silicon-III by EDIP (force field) -> volume per atom 18.7 Å^3/atom; vs observed: volume = 18.26 Å³/atom (diffraction)
ordered In₀.₅Al₀.₂₅Ga₀.₂₅As (P3m1, trigonal) by DFT (PBEsol) -> volume per atom 25.5 Å^3/atom